First-principles data

GdSc3S6 (P63/m) by r²SCAN (remark: the magnetic order is undecided) → net magnetic moment μ 0.0 μB per atom
ordered In0.5Al1.5O3 (Pna21) by r²SCAN → net magnetic moment μ 0.0 μB per atom
MgBeSe2 (Pna21), Se-site As by the study of a defect (r²SCAN, along one configuration coordinate) → room-temperature linewidth of the acceptor emission band 0.42 eV, defect Huang-Rhys factor S 12.3
TaW2As (P4/nmm) by r²SCAN → net magnetic moment μ 0.0 μB per atom
CaLaCe2Al3SiO12 (C2/c) by r²SCAN+U → heat of formation -3.6 eV/atom
Ti3O5 (C2/m) by r²SCAN → V/N 11 Å^3/atom [experimental value: Ti3O5 (Cmcm): volume 10.77 Å³/atom (diffraction)]
Tb2FeSi2 (C2/m) by r²SCAN → heat of formation -0.7 eV/atom
TaW4 (I4/mmm) by r²SCAN → K0 295 GPa
ScHfCuAl3 (R-3m) by r²SCAN → shear elastic modulus 85 GPa, Young's modulus 205 GPa
Ni3Sn (Pmmn), (010)-oriented surface, NM calculation by r²SCAN → workfunction 4.8 eV
HfNiGe (F-43m), (110) surface, no spin by r²SCAN+rVV10 → surface energy σ 2.6 J/m²
Ge2SiP4 (I-42m) by LAK → crystal density 3.35 g/cm^3, energy above the convex hull of competing phases 48 meV atom⁻¹